{"formula": "Ga7AlN8", "sg": "P3m1", "xc": "PW91", "calculated Eg (direct) [eV]": 2.220}
{"formula": "tin tungsten oxide SnWO5", "sg": "I4mm", "case": "pressure: 6 GPa", "xc": "GLLB-SC", "calculated Eg (direct) [eV]": 4.758}
{"formula": "SnGeSb4Te8", "case": "sheet", "xc": "LDA", "calculated Eg (direct) [eV]": 0.799}
{"formula": "cubic LaAlO3", "sg": "Pm-3m", "case": "+1% biaxial strain in the (001) plane", "xc": "PBE+D3(BJ)", "calculated Eg (direct) [eV]": 3.486, "experimental value": "unstrained LaAlO3 (R-3c): band gap = 5.6 eV (single crystal, optical measurement)"}
{"formula": "magnesium tin oxide MgSn3O4", "sg": "P4mm", "xc": "optB88-vdW", "calculated Eg (direct) [eV]": 1.827}
{"formula": "silver vanadium oxide Ag3VO4", "sg": "P-1", "case": "ε_biax = +3% in the (001) plane", "xc": "mBJ", "calculated Eg (direct) [eV]": 2.095}
{"formula": "magnesium zinc chloride Mg2ZnCl6", "sg": "C2/m", "case": "ε_biax = +2% in the (100) plane", "xc": "HSE06@PBE", "calculated Eg (direct) [eV]": 6.131}
{"formula": "Se", "sg": "P3121", "case": "+2% uniaxial strain along [11-20]", "xc": "PBE+D3(BJ)", "calculated Eg (direct) [eV]": 0.557, "experimental value": "unstrained Se (P3221): smallest direct gap = 1.95 eV (at an unstated temperature)"}
{"formula": "scandium gallium nitride ScGaN2", "sg": "P3m1", "case": "ε_biax = +1% in the (11-20) plane", "xc": "GLLB-SC", "calculated Eg (direct) [eV]": 3.483}
{"formula": "lead titanium tin oxide Pb2TiSnO6", "sg": "Pmm2", "case": "(001)-plane biaxial strain: +1.5%, cell clamped out of plane", "xc": "HSE06", "calculated Eg (direct) [eV]": 3.226}
{"formula": "magnesium cadmium zinc oxide MgCdZn2O4", "sg": "Amm2", "case": "shear strain of +2.25% between the [001] and [010] directions", "xc": "PBEsol", "calculated Eg (direct) [eV]": 0.661}
{"formula": "MgZn3S3Se", "sg": "R3m", "case": "+1% uniaxial strain along [1-100]", "xc": "PBE+D3(BJ)", "calculated Eg (direct) [eV]": 1.629}
{"formula": "Tl4GeSnF12", "sg": "P-3m1", "xc": "LDA", "calculated Eg (direct) [eV]": 4.053}
{"formula": "ferroelectric orthorhombic HfO2", "xc": "PBE", "calculated Eg (direct) [eV]": 4.647, "experimental value": "HfO2 (phase not stated): smallest direct gap = 5.9 eV"}
{"formula": "Ti2SiGeO8", "sg": "Imm2", "xc": "LDA", "calculated Eg (direct) [eV]": 1.294}
{"formula": "alpha-quartz SiO2", "sg": "P3121", "xc": "PBEsol", "calculated Eg (direct) [eV]": 5.931, "experimental value": "SiO2 (P42/mnm): optical gap = 8.75 eV (single crystal, 290 K, optical absorption threshold)"}